Calculated properties

Compound	Symmetry	System	measured	Theory	Remark	Result
AgCu4Al5	Cm, no. 8	-	-	PBEsol	-	shortest distance between two atoms 2.383 Å
Zr3CN2	P-3m1, no. 164	(10-10)-oriented surface, 8.5 Å film	-	PBEsol	-	mean distance to the nearest neighbour 2.140 Å; distance between the film's outermost nuclei 7.114 Å; shortest distance between two atoms 2.027 Å
wurtzite GaN	P63mc, no. 186	(10-10)-oriented surface, 11.0 Å film	electron affinity 4.06 eV ((10-10) face, scanning tunnelling spectroscopy in vacuum)	PBEsol	-	electron affinity 4.11 eV
SnTe2	Pa-3, no. 205	Te-site As (AsTe), 1 in 16	-	PBEsol	-	substitution energy 0.00 eV
CdZnS2	P-4m2	neutral Zn-on-S antisite, 32-atom cell, from the pure elements	-	MACE-MPA-0 (machine-learned potential)	-	defect formation energy 3.32 eV
4H-SiC	P63mc	(10-10) surface, 5.4 Å film, hydrogen-capped	-	HSEsol	-	electron affinity 1.59 eV
Si2CGe	P3m1, no. 156	neutral interstitial Li (Li_i), 32-atom cell	-	PBE+D3(BJ)	-	density of states within about 0.4 eV of the Fermi level 0.201 states/eV per atom
GaAl5	C2/m, no. 12	-	-	PBEsol	-	density of states within about 0.4 eV of the Fermi level 0.404 states/eV per atom
LiBiHf2O6	R3, no. 146	-	-	LDA	-	volume 12.4 Å³/atom
MoN	P63/mmc, no. 194	-	MoN (phase not stated): formation enthalpy -17 kcal/mol	PBE	-	energy of formation -0.39 eV/atom
InGaO3	R3c, no. 161	(11-20)-oriented surface, 5.3 Å film	-	PBEsol	-	ionization energy 6.79 eV
SnO	-	O-site As (AsO) in a sheet, 6.25% As	-	LDA	-	work function 4.89 eV
Cd4SSe2Te	Pm	neutral Te-on-Se antisite (site 1 of 2), 32-atom cell, from the pure elements	-	PBE	-	defect formation energy 0.45 eV
MgZn3S4	P3m1, no. 156	neutral Mg vacancy (VMg), 32-atom cell	-	PBEsol	-	mean outward shift of the defect site's first shell of neighbours -0.106 Å; largest shift of a host atom 0.122 Å
CaO	I4/mmm, no. 139	neutral interstitial Li (Li_i), under +3% of biaxial strain in the (001) plane, 32-atom cell	-	r2SCAN	doubtful	net spin moment of the cell 0.000 μB; largest spin moment on one atom 0.000 μB
GeSb2Te4	-	neutral Sb-on-Ge antisite in a sheet, 28-atom cell	-	PBE	-	height between the outermost atoms 11.25 Å; mean outward shift of the defect site's first shell of neighbours 0.154 Å; largest shift of a host atom 0.154 Å
Ti2Cl3Br3	R3, no. 146	two-dimensional structure, 1 layer	-	optB88-vdW	-	density of states within about 0.2 eV of the Fermi level 0.774 states/eV per atom; spin polarisation near the Fermi level 100 %; largest spin moment on one atom 0.899 μB
FeSi	P63/mmc	(10-10) surface, 7.2 Å film	-	PBE	doubtful	spin polarisation near the Fermi level -29.93 %
Si3Ge2Sn	P3m1, no. 156	(11-20)-oriented surface, 4.0 Å film, hydrogen-capped	-	HSE06	-	theoretical band gap 2.76 eV
ZrTiSi2	Pmn21, no. 31	(100)-oriented surface, 5.6 Å film	-	PBE	-	work function 3.87 eV
CdZnSe2	P3m1, no. 156	(11-20)-oriented surface, 6.2 Å film	bulk CdZnSe2 (alloy, F-43m): band gap 2.1 eV (experimental value quoted from Adachi's 2009 compilation)	HSE06@PBE	-	theoretical band gap 2.84 eV
fluorite CdF2	Fm-3m, no. 225	Cd-site Bi (BiCd), 1 in 8	undoped CdF2 (cubic fluorite, Fm-3m): band gap 8.0 eV	PW91	-	theoretical widest gap near the Fermi level 3.109 eV; theoretical gap between filled and empty levels 0.000 eV
SnCr2SiSe6	-	two-dimensional structure	-	PBE	-	lattice constant a 6.425 Å; lattice constant b 11.14 Å; mean distance to the nearest neighbour 2.453 Å; height between the outermost atoms 3.256 Å; mean distance from Sn to its 4 nearest neighbours 2.577 Å
Al13In2GeP12As4	P1, no. 1	-	-	PBE	-	theoretical widest gap near the Fermi level 1.073 eV; theoretical gap between filled and empty levels 0.000 eV